Computed values

Pd7In in I4/mmm, at 7.5 GPa / DFT (PBEsol) / density of electronic states g(E) within roughly 0.2 eV on either side of the Fermi level 1.216 states/eV per atom
FeCoPd4Ni10 in C2/m, +0.5% uniaxial strain along [010] / hybrid DFT (HSE06) / calculated bandgap 0.0 eV
C10H8I2N2Pt in C2/c / r²SCAN+D3(BJ) (remark: doubtful) / conduction-band effective mass 2.87 m₀
CsScHgF6 in #149 / DFT (r2SCAN) / atomic volume 21 Å³/atom
CdAlBr5 in #71 / PET-MAD-S 1.6 (machine-learned potential) / atomic volume 30 Å³/atom
Ti4Ru2NiAl9 in P4mm / hybrid DFT (HSE06) / enthalpy of formation -0.5 eV per atom
Tl2NbSCl5 in #107 / BLYP / atomic volume 32 Å³/atom
beryllium selenide in #164, using the BeS cell parameters / GLLB-SC / calculated minimum direct band gap 5.340 eV; vs expt.: unstrained BeSe (zincblende, F-43m): smallest direct gap = 5.5 eV (direct gap at zone centre)
CaIn5O8 in #216 / MACE-MPA-0 (machine-learned potential) (remark: without LO-TO splitting) / highest-frequency Γ mode without LO–TO splitting 548 cm⁻¹
FeCo2Ni in #119 / hybrid DFT (HSE06) / magnetic moment per atom 1.9 μ_B/atom
CoNiAl2 in #51, under biaxial strain of +2% in the (010) plane / DFT (r2SCAN) / atomic volume 12 Å³/atom
open-framework elemental silicon (Si24), uniaxially strained by +1.6% along [001] / r²SCANh / calculated bandgap 1.1 eV; vs expt.: unstrained Si (Cmcm): band gap = 1.29 eV (powder, optical absorption edge)
manganese aluminum in #123, uniaxially strained by +1.5% along [110] / DFT (PBEsol) / density of electronic states g(E) within roughly 0.2 eV on either side of the Fermi level 0.549 states/eV per atom / Fermi-surface average of v_F 4.541 10⁵ m/s / spin polarization around the Fermi energy -41.31 % / maximum local spin moment 2.260 Bohr magnetons / strain energy per atom 1.320 meV atom⁻¹ / σ (uniaxial, tension positive) 2.291 GPa; vs expt.: unstrained MnAl (τ, P4/mmm): ordered moment = 1.94 μB (for Mn)
MnNi5 in #189, under biaxial strain of -0.75% in the (0001) plane / DFT (PBEsol) / relative change in the (0001) interplanar spacing 0.440 %
Li2AlGaSe4 in #82 / DFT (PBEsol) / atomic volume 23 Å³/atom
FeCr2SnO6 in #146 / hybrid DFT (HSE06) / magnetic moment per atom 0.2 μ_B/atom